GeS, ultrathin sheet by DFT (PBEsol) (remark: doubtful: it relaxed to a cell whose proportions differ from the given one's by over 8%) -> theoretical band gap 1.44 eV
YIn2Ga3N6 [P31m] by DFT (PBEsol) -> volume 13.7 Å³ per atom
MgRh6P4 [P-6m2], oxygen substitutional on phosphorus (9-fold site), 1 in 12 by MACE-MPA-0 (machine-learned potential) -> substitution energy 3.64 eV
BN [P-6m2], sheet, 2 layers by PBE0@PBE -> theoretical band gap 6.39 eV; vs experiment: BN (P-6m2): optical gap = 5.83 eV (film, 1 layer, UV-vis absorption)
LiInTe2 [P4/mmm], neutral Te vacancy (next to 2 In and 4 Li), 32-atom cell by DFT (PBE) (remark: doubtful) -> density of states within about 0.4 eV of the Fermi level 0.365 states/eV per atom
Nb2SiN [Amm2] by PET-MAD-S 1.6 (machine-learned potential) -> formation energy -0.61 eV per atom
Ge2STe [Cm], (010) surface, 4.0 Å film by HSE06@PBE -> theoretical band gap 1.51 eV
Ga2Al5PAs6 [Cm] by optB88-vdW -> electron effective mass 0.09 electron masses
GeSb2Se4, ultrathin sheet by DFT (PBEsol) (remark: doubtful) -> electron affinity 5.53 eV
hcp Mg [P63/mmc], (0001) surface, 5.2 Å film by PBE+D3(BJ) -> work function 3.76 eV; vs experiment: work function = 3.84 eV (hcp, (0001) face)
AlOCl [Pmmn] by PET-OMat-S+D3(BJ) (machine-learned potential) -> volume 14.9 Å³ per atom; vs experiment: volume = 16.71 Å³/atom (diffraction)
rocksalt CdO (001), 9.4 Å film by DFT-LDA (remark: doubtful: it includes the strain energy of another functional's geometry) -> surface energy 0.89 J/m²; vs experiment: CdO (Fm-3m): mean surface energy = 0.5 J/m² (rough surface enthalpy from heat of dissolution of powder, heat of solution calorimetry)
Li3GaAl2O6 (100) [C2/m], 13.0 Å film by DFT-LDA (remark: doubtful: it includes the strain energy of another functional's geometry) -> surface energy 2.49 J/m²
Sn2GeSi (001) [C2/m], 15.0 Å film, hydrogen-capped by DFT (PBE) -> ionization energy 4.44 eV
α-TiCl3, ultrathin sheet, 2 layers by HSE06 hybrid DFT (remark: doubtful: this k-mesh is coarse for a metal) -> electron affinity 4.34 eV
BiSbSeTe2 [Cm] by DFT (PBE) -> lattice constant a 21.20 Å, lattice constant b 4.299 Å, lattice constant c 7.450 Å, density 6.553 g/cm³, mean distance to the nearest neighbour 2.983 Å, β of the conventional cell 97.10 °
HfZrN2 (11-20) [P-6m2], 9.4 Å film by DFT (PBEsol) -> surface energy 2.83 J/m²
rocksalt HfN [Fm-3m], carbon substitutional on nitrogen, 1 in 16 by DFT (PBE) -> lattice constant a 4.555 Å, mean distance from the doped site to its 6 nearest neighbours 2.256 Å, change in volume per atom 0.446 %
SiGe [P-6m2] by HSE03 -> theoretical widest gap near the Fermi level 0.578 eV, theoretical gap between filled and empty levels 0.578 eV; vs experiment: Si0.5Ge0.5 (alloy, amorphous): optical gap = 1.45 eV (film, hydrogenated a-Si,Ge:H, about 50 at.% Ge, glow discharge, Tauc plot)
δ′-NbN [P63/mmc], (10-10) surface, 7.7 Å film by DFT (PBE) -> mean distance to the nearest neighbour 2.158 Å, distance between the film's outermost nuclei 6.457 Å, shortest distance between two atoms 2.130 Å
Sc3Sb3SeS2Te6, ultrathin sheet by RPBE (remark: doubtful) -> ionization energy 4.03 eV
Ti3NbN4 [I4/mmm] by PET-OMat-S (machine-learned potential) -> elastic constant C44 120.4 GPa
MnFe2Ni3 (001) [P2/m], 6.1 Å film by MEAM (force field) -> surface energy 1.90 J/m²
GaCCl [P-3m1], ultrathin sheet, 1 layer by rev-vdW-DF2 -> work function 6.11 eV
Ti6NbN7 [R-3m], carbon substitutional on nitrogen (site 1 of 4), 4.76% C by DFT (PBE) -> lattice constant a 3.021 Å, lattice constant c 52.02 Å, mean distance from the doped site to its 6 nearest neighbours 2.136 Å, change in volume per atom 0.316 %
KSnAs (10-10) [P6_3mc], 7.1 Å film by HSE06 hybrid DFT -> ionization energy 3.39 eV
RhNi2Al3 (001) [C2/m], 6.2 Å film by DFT (PBEsol) -> work function 4.88 eV
ScInAlN3 [P3m1] by revPBE -> theoretical widest gap near the Fermi level 1.717 eV, theoretical gap between filled and empty levels 1.717 eV
SnSi2 [Imm2], (010) surface, 18.4 Å film, hydrogen-capped by DFT-LDA (remark: doubtful: it includes the strain energy of another functional's geometry) -> surface energy relative to the bulk and H2 molecules 0.265 J/m²
InCrO2Cl2 [Pmm2], vanadium substitutional on chromium, 1 in 4 by rev-vdW-DF2 -> substitution energy -0.77 eV
tetragonal Fe2B (101), 8.0 Å film by BLYP -> magnetic moment 1.26 μB per atom
CdSb [Pbca], (001) surface, 8.7 Å film by DFT (PBE) -> surface energy 0.23 J/m²